Computed values

Crystal, Symmetry, Case, Functional, Remark, Result, experiment
CdBe4Au3, R3, -, PBE+D3(BJ), -, density of states within about 0.4 eV of the Fermi level 0.186 states/eV per atom, -
tetragonal LaBiO2I2, No. 99, "sheet, 3 layers", PBE+D4, doubtful, electron affinity 5.54 eV, -
rhombohedral magnesium silicon nitride (MgSiN2), No. 160, -, PBE+D3(BJ), -, calculated band gap 1.51 eV, "MgSiN2 (wurtzite-type superstructure, orthorhombic, Pna21): band gap 5.6 eV (powder, X-ray absorption and emission spectroscopy)"
orthorhombic ordered Zr0.5Ti0.5Si (010) surface, No. 26, 5.1 Å film, PBEsol, -, density of states within about 0.2 eV of the Fermi level 1.177 states/eV per atom, -
cubic gallium(III) antimonide, -, "Sn_Sb, 1 in 16", PBEsol, -, lattice constant a 6.110 Å; mean distance from the doped site to its 4 nearest neighbours 2.604 Å; change in volume per atom -0.218 %, -
monoclinic NbWTe4 (niobium tungsten telluride), No. 8, -, PBE+D3(BJ), -, mean spacing of the layers 6.651 Å, -
rhombohedral ZnAl intermetallic, No. 166, "Pb_Al, 1 in 16", PBE, -, density of states within about 0.4 eV of the Fermi level 0.324 states/eV per atom, -
rhombohedral GeSb2Se2Te2, No. 160, "sheet, 2 layers", HSEsol, -, calculated band gap 0.26 eV, -